First-principles data

At the r2SCAN meta-GGA level, hcp Ru (biaxially strained by -1.2% in the (11-20) plane) shows a volume of 13 Å³/atom. When unstrained Ru (P63/mmc) is measured, the volume is 13.57 Å³/atom (diffraction).

At the r2SCAN meta-GGA level, orthorhombic GaIn2N3 in Imm2 shows a volume of 14 Å³/atom.

According to DFT (PBE), monoclinic Nb2O5 in Cm has a volume of 13 Å³/atom. When Nb2O5 (C2/c) is measured, the volume is 11.91 Å³/atom (diffraction).

According to PBE+D3(BJ), trigonal HfSeS in P-3m1 (biaxially strained by -1.5% in the (0001) plane) has a volume of 22 Å³/atom.

According to DFT (PBEsol), rhombohedral ordered PbSe0.5Te0.5 in R-3m has a volume of 31 Å³/atom.

At the MACE-MPA-0 (machine-learned potential) level, Si3GeN4SeO in P1 shows a volume of 14 Å³/atom.

At the r2SCAN meta-GGA level, orthorhombic Ti2HfPb3O9 in Pmm2 shows a volume of 13 Å³/atom.

At the SevenNet-l3i5 (machine-learned potential) level, Ge5S3Te2 in R-3m shows a volume of 23 Å³/atom.

At the Stillinger-Weber (force field) level, trigonal ordered Cd0.25Zn0.75S in P3m1 shows a volume of 21 Å³/atom.

At the PET-OMat-S (machine-learned potential) level, trigonal GaPdLiF6 in P-31c shows a volume of 12 Å³/atom.

At the PW91 level, orthorhombic TiHfSrBaO6 in Pmm2 shows a volume of 14 Å³/atom.

According to DFT (PBEsol), hexagonal SnCoMn in P6_3/mmc has a volume of 14 Å³/atom.

At the PW91 level, alpha-CsCl in Pm-3m (biaxially strained by -0.5% in the (111) plane) shows a volume of 36 Å³/atom. Measurements on unstrained CsCl (Pm-3m) find a volume of 35.04 Å³/atom (diffraction).

According to DFT (PBE), hexagonal VTaBe2C2 in P-6m2 has a volume of 9 Å³/atom.

At the PBE+U level, InVO4 in Cmcm shows a volume of 14 Å³/atom. Experiment gives it a volume of 13.53 Å³/atom (diffraction).

According to PET-OMAD-S (machine-learned potential), rock-salt KBr in Fm-3m has a volume of 35 Å³/atom. Experimentally, it has a volume of 35.69 Å³/atom (diffraction).